Computed values

TiTeSe$_2$ (space group Pm) (+3.6% uniaxial strain along [100], other dimensions held) was studied in HSE06+D3(BJ) (remark: doubtful: the average over energy may be far from the value at the Fermi level itself, and can even change the other way), where its density of states within about 0.2 eV of the Fermi level equals 0.105 states/eV per atom. Ni$_2$Mo$_3$Nb$_3$ (space group P4mm) was studied in r²SCAN, where its formation energy equals 0.06 eV/atom. LaYSi2O7 (space group C2/m) (C2 order with 67% unlike pairs) was studied in GGA-PBEsol (remark: doubtful), where its hole mass (harmonic mean over directions) equals 2.530 m_e. Ga$_3$La$_4$ (space group R-3) was studied in r²SCAN, where its volume equals 28.0 Å³/atom. ZrI$_2$ (space group R-3) was studied in OFR2, where its density of states within about 0.4 eV of the Fermi level equals 0.688 states/eV per atom. Within TASK, AuCl3 (space group P21/c) is found to have a calculated band gap of 1.58 eV. NiRuCo$_4$ (space group P-6m2) was studied in PBEsol+DMFT, where its largest lasting moment of a d shell in the paramagnet equals 0.848 μB, its largest instantaneous moment of a d shell equals 1.639 μB and its mass enhancement of the quasiparticles equals 2.113. CuS$_2$O$_7$ (space group P-1) (at 9 GPa) was studied in LDA+U (remark: doubtful), where its hole mass (harmonic mean over directions) equals 2.192 m_e. Within GGA-PBEsol, AlZn$_7$Sr$_2$ (space group P-4m2) is found to have a density of states within about 0.2 eV of the Fermi level of 0.491 states/eV per atom. Within r²SCAN, α-MoB2 (space group P6/mmm) (-3% biaxial strain in the (11-20) plane) is found to have a volume of 8.4 Å³/atom. Experimentally, unstrained MoB2 (P6/mmm) has a volume of 8.14 Å³/atom (diffraction). Within r²SCAN, Al$_4$CdP$_4$Se (space group R3m) is found to have a formation energy of -0.72 eV/atom. Re$_2$S$_2$TeSe (space group Imm2) was studied in PET-MAD-S 1.6 (machine-learned potential), where its volume equals 20.1 Å³/atom. Ni$_2$Pt$_3$Fe (space group P1) (P1 order) was studied in r2SCAN-L (remark: doubtful: it includes the strain energy of another functional's geometry), where its energy relative to the C2/m order equals -12.40 meV/atom. TaPtF$_6$ (space group C2/m) was studied in r2SCAN+rVV10, where its density equals 7.078 g/cm³, its mean distance to the nearest neighbour equals 1.949 Å, its lattice constant b equals 6.051 Å, its lattice constant c equals 4.928 Å, its β of the conventional cell equals 107.6 ° and its mean distance from the Pt site to its 4 nearest neighbours equals 2.173 Å. Within TM, Ir$_2$NbTiY (space group I-4m2) is found to have a volume of 19.6 Å³/atom. Within PBE0, BaNiSe2O8 (space group R-3) (remark: doubtful: the result may have an error that comes from the set-up or the analysis) is found to have an onset of strong absorption (10 per μm) of 7.756 eV, a reflectance at 589 nm of 7.120 %, a refractive index at 589 nm of 1.728, a refractive index at 193 nm of 1.955 and an extinction coefficient at 193 nm of 0.002.